Crystal & Space group & System & Method & Remark & Result & experiment \\
\hline
monoclinic Pb$_3$SnTe$_4$ & C2/m & - & HISS & doubtful & electron effective mass m* 0.14 m_e & - \\
alpha-rhombohedral elemental boron & - & +2.4% biaxial strain parallel to (0001) & r2SCAN meta-GGA & - & unit-cell parameter a 5.016 Å; lattice parameter c 12.48 Å; theoretical density 2.377 g cm⁻³; mean NN distance 1.733 Å; smallest first-neighbour distance of boron 1.675 Å; distance from boron to the furthest atom in its first coordination sphere 2.098 Å & unstrained B (α-rhombohedral, R-3m): a = 4.908, c = 12.567 Å (hexagonal axes); unstrained B (β, R-3m): density = 2.34 g/cm³ (single crystal, 293 K) \\
monoclinic Sr$_2$Cd$_4$AlInSi$_2$ & C2 & - & HISS & - & calculated energy gap 0.0 eV & - \\
monoclinic cadmium metastannate & P2$_1$/m & -0.75% [010] uniaxial strain & HSE12 & - & calculated energy gap 2.9 eV & unstrained CdSnO3 (Pnma): optical gap = 3.0 eV (at an unstated temperature) \\
cubic NbRuAs & F$\bar{4}$3m & at the lattice parameters of NbRuSb & HSE06 hybrid DFT & - & calculated minimum vertical band gap 2.221 eV & - \\
Cs2NaNbSe4 & I-42m & - & r2SCAN meta-GGA & without LO-TO splitting & highest-frequency Γ mode without LO–TO splitting 311 cm-1 & - \\
monoclinic HfSnSe$_2$Te$_2$ & C2/m & -1% biaxial strain parallel to (100) & HSE06+D3(BJ) & - & electronic density of states near the Fermi level (within about 0.2 eV) 0.292 states/eV per atom; ΔE vs. the undeformed cell 1.116 meV/atom; average in-plane normal stress (+ tensile, − compressive) -0.628 GPa & - \\
tetragonal Sr$_2$AlO$_3$H & I4mm & P = 12 GPa & DFT (PBEsol) & - & static k value 10 & - \\
monoclinic Sn$_2$HfSiO$_8$ & C2/m & - & HSE06 hybrid DFT & - & calculated energy gap 4.3 eV & - \\
tetragonal CaPtSiN & P4/nmm & - & HSE06 hybrid DFT & - & formation energy -1.1 eV per atom & - \\
Al2PSbO8 & Cmmm & - & MN12-SX & - & calculated energy gap 4.7 eV & - \\
orthorhombic SrSn$_4$Se$_2$S$_3$ & Immm & - & GW (G0W0 from HSE06) & - & calculated energy gap 0.5 eV & - \\
tetragonal MgCu$_2$GeSe$_4$ & I$\bar{4}$2m & +1.5% [001] uniaxial strain & r2SCAN meta-GGA & - & volume per atom 23 Å^3/atom & - \\
CuInGa4Se8 & P-42m & - & DFT-LDA & doubtful: it includes the strain energy of another functional's geometry & formation energy -0.5 eV per atom & - \\
tetragonal SrNiSi & P4/nmm & -1% biaxial strain parallel to (001) & r2SCAN meta-GGA & - & electronic density of states near the Fermi level (within about 0.2 eV) 0.554 states/eV per atom; ΔE vs. the undeformed cell 1.513 meV/atom; average in-plane normal stress (+ tensile, − compressive) -1.050 GPa & - \\
tetragonal HfNi$_2$B$_2$ & I4/mmm & - & DFT (PBEsol) & - & ab-plane ρ × λ 13.76 10⁻¹⁶ Ω m²; ρλ figure of merit for c-axis transport 6.602 10⁻¹⁶ Ω m²; ν (Hill average) 0.244; v$_L$ (polycrystal) 6.662 km s⁻¹; transverse sound velocity v$_t$ of the polycrystalline aggregate 3.875 km s⁻¹; θ$_D$ from the mean sound velocity 594.4 K & - \\
monoclinic Cs$_3$RbAg$_2$P$_2$ & Pm & - & SevenNet-l3i5 (machine-learned potential) & - & bulk elastic modulus 13 GPa & - \\
trigonal InGaSTe & P$\bar{3}$m1 & -1% biaxial strain parallel to (0001) & PBEsol+D3 & - & volume per atom 26 Å^3/atom & - \\
trigonal Lu$_2$PdAl$_6$ & P$\bar{3}$m1 & - & DFT-LDA & - & electronic density of states near the Fermi level (within about 0.2 eV) 0.457 states/eV per atom & - \\
monoclinic Sn$_5$GeSi$_4$C$_2$ & Cm & +1% biaxial strain parallel to (001) & HSE06 hybrid DFT & - & ΔE vs. the undeformed cell 2.608 meV/atom; average in-plane normal stress (+ tensile, − compressive) 1.897 GPa & - \\
tetragonal Cd$_2$SnGeAs$_4$ & I$\bar{4}$2m & - & DFT-LDA & - & formation energy 0.0 eV per atom & - \\
trigonal InGaPAs & P3m1 & -1.6% biaxial strain parallel to (10$\bar{1}$0) & GFN1-xTB (tight binding) & - & volume per atom 24 Å^3/atom & - \\
Ti2CuAg3 & P-6m2 & -1.5% biaxial strain in the (11-20) plane & vdW-DF-cx & - & volume per atom 15 Å^3/atom & - \\
PtAg3 & Pm-3m & at 4 GPa & WC & doubtful & electronic density of states near the Fermi level (within about 0.2 eV) 0.296 states/eV per atom & - \\
zinc(II) oxide & - & -0.8% biaxial strain parallel to (10$\bar{1}$0) & PET-MAD-S 1.6 (machine-learned potential) & - & ΔE vs. the undeformed cell 0.796 meV/atom; average in-plane normal stress (+ tensile, − compressive) -1.394 GPa & - \\
hexagonal manganese monogermanide & P6/mmm & at the lattice parameters of MnSn & HSE06 hybrid DFT & - & electronic density of states near the Fermi level (within about 0.2 eV) 0.341 states/eV per atom; DOS spin polarization near E$_F$ 4.09 %; maximum spin magnetic moment on a single atom 4.425 μB & MnGe (P213): ordered moment = 1.81 μB (for Mn, in a model of a helix of constant moment, at 1.8 K, by neutron diffraction, on a powder) \\
rhombohedral LuSbO$_3$ & R3m & - & r2SCAN meta-GGA & - & theoretical density 6.829 g cm⁻³; mean NN distance 2.020 Å; unit-cell parameter a 6.099 Å; lattice parameter c 7.807 Å; Sb–neighbour distance averaged over the 6 closest atoms 2.611 Å & - \\
trigonal niobium subcarbide & P$\bar{3}$m1 & (10$\bar{1}$0) biaxial strain, ε$_∥$ = +2.4%, ε$_⊥$ = 0 & r2SCAN meta-GGA & - & electronic density of states near the Fermi level (within about 0.2 eV) 0.317 states/eV per atom; average Fermi velocity 3.394 10⁵ m/s; ΔE vs. the undeformed cell 26.61 meV/atom; average in-plane normal stress (+ tensile, − compressive) 11.80 GPa & - \\
tetragonal SnPbTe$_2$ & P4/mmm & - & PBE0 & doubtful: it includes the strain energy of another functional's geometry & enthalpy of mixing ΔH$_{mix}$ from the Fm$\bar{3}$m end members PbTe and SnTe 2.451 meV/atom & - \\
WRuIr2 & P4/mmm & - & r2SCAN meta-GGA & - & electronic density of states near the Fermi level (within about 0.2 eV) 0.440 states/eV per atom; average Fermi velocity 5.849 10⁵ m/s; unscreened plasma energy averaged over polarisation directions 5.768 eV; basal-plane Drude plasma energy ħω_p 5.608 eV; Drude plasma energy ħω_p along the c axis 6.076 eV; (ρλ)_avg over directions 11.01 10⁻¹⁶ Ω m² & - \\
tetragonal Ti$_4$C & I4$_1$/amd & - & HSE06 hybrid DFT & - & formation energy -0.3 eV per atom & - \\
orthorhombic Ti$_2$TaMo$_3$ & Cmmm & - & HSE06 hybrid DFT & - & formation energy 0.0 eV per atom & - \\